Calculated properties

Calculations on the titanium vanadium silicide TiVSi4 (Amm2, #38) (-1.2% biaxial strain parallel to (010)) with DFT-PBEsol yield an a-axis length of 3.509 Å, a length of lattice vector b of 3.488 Å, a unit-cell parameter c of 12.86 Å, a density of 4.455 g cm⁻³, a mean NN distance of 2.460 Å and a shortest center-to-vertex distance in the Si coordination polyhedron of 2.380 Å. Calculations on TiWAl6 intermetallic (P4/mmm, #123) (-0.8% biaxial strain parallel to (001)) with DFT-PBE yield an a-axis length of 3.789 Å, a unit-cell parameter c of 8.488 Å, a density of 5.362 g cm⁻³, a mean NN distance of 2.680 Å, a shortest center-to-vertex distance in the Ti coordination polyhedron of 2.680 Å and a maximum first-shell Ti–neighbour separation r_max of 2.840 Å. With DFT-PBEsol, we obtain for AgCuAl2 intermetallic (P-6m2, #187) (-0.5% biaxial strain parallel to (0001)) an a-axis length of 2.835 Å, a unit-cell parameter c of 8.413 Å, a density of 6.389 g cm⁻³, a mean NN distance of 2.609 Å, a shortest center-to-vertex distance in the Ag coordination polyhedron of 2.782 Å and a maximum first-shell Ag–neighbour separation r_max of 2.835 Å. With DFT-PBE, we obtain for D03 Fe3Ga an a-axis length of 5.757 Å, a density of 8.261 g cm⁻³ and a mean NN distance of 2.493 Å. Experimentally, it has a = 5.812 Å. Calculations on a 2D sheet of tin magnesium oxide SnMgO2 with DFT-r2SCAN yield an a-axis length of 4.400 Å, a length of lattice vector b of 4.945 Å, a mean NN distance of 2.000 Å, a distance between the outermost atomic planes of 6.790 Å, a shortest center-to-vertex distance in the O coordination polyhedron of 1.934 Å and a maximum first-shell O–neighbour separation r_max of 2.836 Å. With DFT-PBEsol, we obtain for K2NiF4-type Ba2RuO4 an a-axis length of 3.942 Å, a unit-cell parameter c of 13.37 Å, a density of 7.028 g cm⁻³, a mean NN distance of 2.198 Å, a shortest center-to-vertex distance in the Ba coordination polyhedron of 2.676 Å and a maximum first-shell Ba–neighbour separation r_max of 2.790 Å. Measurements on it find a = 3.99, c = 13.43 Å (powder, X-ray diffraction). With DFT-PBEsol, we obtain for PdPb4 intermetallic (Ccce, #68) (uniaxially strained by -1% along [010]) an a-axis length of 6.690 Å, a length of lattice vector b of 12.07 Å, a unit-cell parameter c of 6.640 Å, a density of 11.58 g cm⁻³, a mean NN distance of 2.866 Å and a shortest center-to-vertex distance in the Pd coordination polyhedron of 2.866 Å. With DFT-r2SCAN, we obtain for La3Ni2B2N3 (I4/mmm) (-1.2% biaxial strain in the (001) plane) an a-axis length of 3.712 Å, a unit-cell parameter c of 20.11 Å, a density of 7.164 g cm⁻³, a mean NN distance of 2.046 Å, a shortest center-to-vertex distance in the La coordination polyhedron of 2.559 Å and a maximum first-shell La–neighbour separation r_max of 2.626 Å. When unstrained La3Ni2B2N3 (tetragonal, I4/mmm) is measured, a = 3.725 Å and the density is 6.942 g/cm³ (calculated from X-ray cell). With PBE+U, we obtain for the strontium praseodymium cobalt oxide SrPrCo3O7 (P21, #4) an a-axis length of 5.339 Å, a length of lattice vector b of 7.996 Å, a unit-cell parameter c of 8.109 Å and a β angle of the conventional unit cell of 91.70 °. Calculations on Hf2Zr2C3N (R3m, #160) (uniaxially strained by -0.75% along [0001]) with DFT-PBE yield an a-axis length of 3.299 Å, a unit-cell parameter c of 31.97 Å, a density of 9.747 g cm⁻³, a mean NN distance of 2.295 Å, a shortest center-to-vertex distance in the Zr coordination polyhedron of 2.283 Å and a maximum first-shell Zr–neighbour separation r_max of 2.367 Å. Calculations on umangite (Cu3Se2) (+1.5% biaxial strain parallel to (001)) with DFT-PBEsol yield an a-axis length of 6.329 Å, a unit-cell parameter c of 4.256 Å, a density of 6.792 g cm⁻³, a mean NN distance of 2.420 Å, a shortest center-to-vertex distance in the Se coordination polyhedron of 2.395 Å and a maximum first-shell Se–neighbour separation r_max of 2.519 Å. Experiment gives unstrained Cu3Se2 (P-421m) a = 6.406, c = 4.279 Å (diffraction). Experiment gives unstrained Cu3Se2 (umangite, P-421m) a density of 6.59 g/cm³ (X-ray density). Calculations on spinel MnFe2O4 (Fd-3m, #227) with DFT-PBE yield an a-axis length of 8.450 Å, a density of 5.079 g cm⁻³, a mean NN distance of 1.952 Å, a shortest center-to-vertex distance in the Mn coordination polyhedron of 1.905 Å and a maximum first-shell Mn–neighbour separation r_max of 1.905 Å. Experiment gives it a = 8.511 Å (spinel) and a density of 5 g/cm³ (spinel, 293 K). Calculations on FeB-type TiSi (Pnma) (+1% uniaxial strain along [001]) with DFT-r2SCAN yield an a-axis length of 6.493 Å, a length of lattice vector b of 3.628 Å, a unit-cell parameter c of 5.041 Å, a density of 4.249 g cm⁻³, a mean NN distance of 2.483 Å and a shortest center-to-vertex distance in the Si coordination polyhedron of 2.393 Å. In experiments on TiSi (Pnma), a = 6.55, b = 3.64, c = 4.99 Å (published cell of synthetic TiSi, on the paper's own axes). In experiments on unstrained TiSi (Pnma), the density is 4.21 g/cm³ (X-ray). With DFT-PBEsol, we obtain for the calcium magnesium germanide CaMgGe (F-43m, #216) an a-axis length of 6.722 Å, a density of 2.997 g cm⁻³ and a mean NN distance of 2.911 Å. With DFT-PBE, we obtain for the lithium nickel manganese oxide Li2NiMn3O8 (R-3m, #166) (remark: not the ground state) an a-axis length of 5.770 Å, a unit-cell parameter c of 14.50 Å, a density of 4.354 g cm⁻³ and a mean NN distance of 1.929 Å. Calculations on the sodium chromium iron oxide Na4Cr3Fe3O12 (F222, #22) with PBE+U yield an a-axis length of 5.981 Å, a length of lattice vector b of 9.063 Å and a unit-cell parameter c of 17.86 Å. Calculations on Bi2RuFeO6 (Pmm2) with DFT-PBE (remark: doubtful) yield an a-axis length of 3.814 Å, a length of lattice vector b of 7.646 Å, a unit-cell parameter c of 4.785 Å, a density of 7.984 g cm⁻³ and a mean NN distance of 2.001 Å. With PBE+U, we obtain for the calcium chromium cobalt oxide CaCr3Co4O12 (Im-3, #204) an a-axis length of 7.338 Å. Calculations on ordered Ge0.25Si0.75O2 (C2, #5) with DFT-PBEsol yield an a-axis length of 7.115 Å, a length of lattice vector b of 7.110 Å, a unit-cell parameter c of 7.010 Å, a density of 2.668 g cm⁻³, a mean NN distance of 1.633 Å and a β angle of the conventional unit cell of 90.26 °. Calculations on the lutetium niobium oxide LuNbO4 (P-4m2, #115) (at 10 GPa) with DFT-r2SCAN yield an a-axis length of 3.509 Å, a unit-cell parameter c of 5.212 Å, a density of 8.589 g cm⁻³, a mean NN distance of 2.063 Å, a shortest center-to-vertex distance in the O coordination polyhedron of 2.002 Å and a maximum first-shell O–neighbour separation r_max of 2.520 Å. With DFT-PBE, we obtain for the molybdenum chromium boride Mo4Cr2B (Fd-3m, #227) an a-axis length of 11.48 Å. With DFT-PBEsol, we obtain for HfTi3O8 (C222) an a-axis length of 5.412 Å, a length of lattice vector b of 9.852 Å, a unit-cell parameter c of 5.419 Å, a density of 5.173 g cm⁻³, a mean NN distance of 1.941 Å and a shortest center-to-vertex distance in the O coordination polyhedron of 1.912 Å. Calculations on ordered CoGe0.5Si0.5 (P21, #4) (uniaxially strained by +1% along [010]) with DFT-PBE yield an a-axis length of 4.515 Å, a length of lattice vector b of 4.576 Å, a unit-cell parameter c of 4.530 Å, a density of 7.757 g cm⁻³, a mean NN distance of 2.342 Å and a shortest center-to-vertex distance in the Si coordination polyhedron of 2.322 Å. With DFT-PBE, we obtain for α-NaOH (Cmcm, #63) an a-axis length of 3.435 Å, a unit-cell parameter c of 3.420 Å, a density of 1.957 g cm⁻³, a mean NN distance of 1.425 Å and a shortest Na–X distance (X any atom) of 2.332 Å. Experimentally, NaOH (Cmcm) has a = 3.404 Å (alpha, orthorhombic, 300 K, Cmcm setting, synchrotron powder X-ray diffraction, on the paper's own axes) and a density of 2.03 g/cm³. Calculations on ZrTiSiGe (Pmmm) with DFT-PBEsol yield an a-axis length of 3.774 Å, a length of lattice vector b of 3.827 Å, a unit-cell parameter c of 4.564 Å, a density of 6.040 g cm⁻³ and a mean NN distance of 2.688 Å. Calculations on trigonal Ge2Sb2Te5 (uniaxially strained by -1% along [1-100]) with rev-vdW-DF2 yield an a-axis length of 4.246 Å, a unit-cell parameter c of 17.21 Å, a density of 6.309 g cm⁻³, a mean NN distance of 2.991 Å, a shortest center-to-vertex distance in the Te coordination polyhedron of 2.976 Å and a maximum first-shell Te–neighbour separation r_max of 3.191 Å. Experiment gives unstrained Ge2Sb2Te5 (P-3m1) a = 4.25, c = 17.27 Å (selected-area electron diffraction). Experiment gives unstrained Ge2Sb2Te5 (trigonal, P-3m1) a density of 6.441 g/cm³ (X-ray density). With PBE+U, we obtain for Ni2PbSn2O8 (R-3m) an a-axis length of 5.998 Å and a unit-cell parameter c of 16.92 Å. With DFT-PBE, we obtain for 8H-ZnS an a-axis length of 3.846 Å, a unit-cell parameter c of 25.15 Å, a density of 4.019 g cm⁻³, a mean NN distance of 2.355 Å, a shortest center-to-vertex distance in the S coordination polyhedron of 2.355 Å and a maximum first-shell S–neighbour separation r_max of 2.360 Å. Measurements on ZnS (P63mc) find a = 3.82, c = 24.96 Å (8H). Measurements on ZnS (wurtzite, P63mc) find a density of 4.1 g/cm³ (synthetic). With DFT-PBE, we obtain for rock-salt LiCl an a-axis length of 5.150 Å, a density of 2.061 g cm⁻³, a mean NN distance of 2.575 Å and a shortest Li–X distance (X any atom) of 2.575 Å. As measured, LiCl (Fm-3m) has a = 5.14 Å (rock-salt, 323 K, salt in PDMS foam, dry N2, partly dehydrated, in situ XRD) and a density of 2.07 g/cm³ (rock-salt). With DFT-PBEsol, we obtain for BaPtSi3 (I4mm) (-1.5% uniaxial strain along [001]) an a-axis length of 4.403 Å, a unit-cell parameter c of 9.827 Å, a density of 7.262 g cm⁻³, a mean NN distance of 2.616 Å, a shortest center-to-vertex distance in the Si coordination polyhedron of 2.446 Å and a maximum first-shell Si–neighbour separation r_max of 2.589 Å. When unstrained BaPtSi3 (I4mm) is measured, a = 4.409 Å (X-ray powder diffraction). Calculations on Li2TiWO6 (R3) (+2.4% uniaxial strain along [0001]) with DFT-PBE yield an a-axis length of 5.084 Å, a unit-cell parameter c of 14.04 Å, a density of 5.415 g cm⁻³, a mean NN distance of 1.888 Å, a shortest center-to-vertex distance in the O coordination polyhedron of 1.838 Å and a maximum first-shell O–neighbour separation r_max of 2.268 Å. With DFT (LDA), we obtain for ordered Mg0.5Cd0.5Sc2Al (R-3m, #166) (-2% biaxial strain parallel to (10-10)) an a-axis length of 4.814 Å, a unit-cell parameter c of 23.04 Å, a density of 4.062 g cm⁻³, a mean NN distance of 2.868 Å, a shortest center-to-vertex distance in the Cd coordination polyhedron of 2.859 Å and a maximum first-shell Cd–neighbour separation r_max of 2.928 Å.